DFT results

A 2D sheet of Bi$_2$Sb$_2$STe$_5$ was studied in r2SCAN, where its CBM depth below vacuum equals 4.4 eV.

the CaAuAl$_2$(001) surface in No. 63 (7.0 Å slab) was studied in HSEsol, where its calculated bandgap equals 0.0 eV.

Within HSE06+D3(BJ), VIn$_7$Se$_8$ in No. 6 (middle pair) (remark: doubtful: it includes the strain energy of another functional's geometry) is found to have a pair binding energy (negative = bound) of 0.077 eV.

Within SevenNet-l3i5 (machine-learned potential), BaGe$_7$As$_{10}$P$_2$ in No. 2 is found to have a Voigt–Reuss–Hill shear modulus of 13.01 GPa, a modulus of elasticity (Hill average) of 33.59 GPa, a frequency of the highest optical mode at Γ in the computed cell of 317.3 cm^-1, a mixing enthalpy with respect to R$\bar{3}$ BaGe$_7$P$_{12}$ and R$\bar{3}$ BaGe$_7$As$_{12}$ of 10.64 meV atom⁻¹, a ν$_{VRH}$ of 0.291 and a longitudinal acoustic velocity (polycrystalline average) of 3.019 km s⁻¹.

A sheet of Ti2ZrMoSe8 in C2/m (2 layers) was studied in HSEsol (remark: doubtful: this k-mesh is coarse for a metal), where its electron work function equals 5.7 eV.

Al$_2$Se$_2$Te in No. 109 was studied in PBEsol, where its calculated bandgap equals 2.4 eV.

A neutral O monovacancy (3-fold site) in PtAgBi$_2$O$_6$ in No. 146 (30 atoms per supercell, pure elements as reference) was studied in HSE06 (remark: doubtful: it includes the strain energy of another functional's geometry), where its E$_f$ equals 1.3 eV.

Within vdW-DF-cx, RhAl$_5$ in No. 140 is found to have an electronic density of states near the Fermi level (within about 0.4 eV) of 0.325 states/eV per atom.

Bi substituting for Ge (site 2 of 3) in Ge3Sb2SeTe5 in P1 (1 in 9) was studied in rVV10, where its electronic density of states near the Fermi level (within about 0.4 eV) equals 0.357 states/eV per atom.

Within r2SCAN, a (11-20) film of Pt2NiAg (about 8 Å thick, with Au for the outermost Ag) is found to have a calculated bandgap of 0.0 eV.

Within r²SCAN+rVV10, BeZnSe$_2$ in No. 31 (remark: doubtful: it includes the strain energy of another functional's geometry) is found to have a ΔE$_f$ of -0.9 eV atom⁻¹.

Within WC, Hf$_3$Zr$_2$WSi$_6$C$_{12}$ in No. 157 is found to have an electronic density of states near the Fermi level (within about 0.4 eV) of 0.251 states/eV per atom.

PbMn$_2$Br$_6$ in No. 12 was studied in r²SCAN+D3(BJ), where its CBM effective mass equals 1.70 m_e.

A slab cut parallel to the (0001) plane of V$_3$Ru$_2$Fe$_2$ (~12 Å thick, indexed on the ordered crystal's axes, outermost Fe replaced by Ni) was studied in PBEsol+DMFT, where its largest lasting magnetic moment of any d shell in the paramagnetic regime equals 0.629 Bohr magnetons, its largest instantaneous d-shell magnetic moment equals 1.924 Bohr magnetons and its quasiparticle mass renormalisation equals 1.423.

Within PBEsol, Se substituting for Cl (next to 2 Mn) in Fr2MnCl4 in I4/mmm (1 in 16) is found to have a unit-cell edge length c of 16.91 Å, a mean dopant-site bond length (CN = 2) of 2.415 Å and a change in cell volume per atom of -0.383 %.

the Zr$_4$CuGa(101) surface in No. 124 (4.1 Å slab) was studied in HSE06, where its electronic density of states near the Fermi level (within about 0.2 eV) equals 0.807 states/eV per atom.

the Ni$_8$Sn$_2$Sb(001) surface in No. 71 (10.9 Å slab) was studied in PBEsol, where its surface energy equals 2.1 J/m2.

the LaYAl$_2$(110) surface in No. 123 (15.5 Å slab) was studied in vdW-DF3-opt1, where its electron work function equals 3.2 eV.

CsCaHCl$_2$ in No. 123 was studied in r2SCAN, where its atomic volume equals 27 Å3/atom.

Within MACE-MPA-0 (machine-learned potential), Ta$_3$Nb$_5$ in No. 123 (remark: without LO-TO splitting) is found to have a top zone-centre optical mode of 201 cm^-1.

The (010) surface of Ag5Al in Cmmm (18.1 Å film) was studied in r²SCAN+D4, where its electron work function equals 4.2 eV.

Within HSEsol, the Ti$_2$NbGe$_6$(001) surface in No. 21 (6.7 Å slab) is found to have an electron work function of 4.4 eV.

double perovskite La$_2$ZnTiO$_6$ was studied in HSE06, where its calculated max. energy gap near E$_F$ equals 4.747 eV and its calculated electronic gap between occupied and empty levels equals 4.747 eV. In the lab, it shows a band gap of 3.9 eV (powder, diffuse reflectance).

W replacing Hf (6-fold site) in Hf$_3$Co$_4$Ge$_4$ in No. 12 (substitution level 1/9) was studied in HSE06, where its substitutional energy equals 2.8 eV.

Within mBEEF, the Ag$_2$Te$_2$Se(100) surface in No. 12 (3.5 Å slab) is found to have an electronic density of states near the Fermi level (within about 0.2 eV) of 0.497 states/eV per atom.

A neutral B monovacancy in ScRh$_2$NiB in No. 123 (30 atoms/cell) was studied in r2SCAN, where its electronic density of states near the Fermi level (within about 0.4 eV) equals 0.599 states/eV per atom.

Within LDA, BaNi$_2$Al$_9$ in No. 191 is found to have an electronic density of states near the Fermi level (within about 0.4 eV) of 0.348 states/eV per atom.

Within rVV10, a neutral F monovacancy (site 4 of 6) in AuSb$_2$F$_{12}$ in No. 2 (30 atoms/cell) is found to have a mean radial shift ⟨Δr⟩ of the defect's first neighbours (negative if inward) of 0.067 Å and a max. displacement of host atoms of 0.757 Å.

Within HSE06, Sb replacing Se in MgCd$_6$SeTe$_6$ in No. 160 (substitution level 1/4) is found to have a calculated max. energy gap near E$_F$ of 0.835 eV, a calculated electronic gap between occupied and empty levels of 0.482 eV, a total spin magnetic moment of the cell of 1 Bohr magnetons and a largest local magnetic moment (spin contribution) of 0.322 Bohr magnetons.

the HfTa$_5$Mo$_6$(001) surface in No. 71 (20.4 Å slab) was studied in PET-MAD-S 1.6 (machine-learned potential), where its surface energy equals 2.9 J/m2.

Rb$_2$Na$_2$Pb$_4$SbAs$_3$ in No. 8 was studied in PBEsol, where its average nearest-neighbor distance around As (CN = 3) equals 2.829 Å and its average nearest-neighbor distance around Sb (CN = 3) equals 2.968 Å.

Within MS-B86bl, a slab cut parallel to the (111) plane of TaH$_2$ (with a thickness of about 10 Å) is found to have an electron work function of 3.9 eV.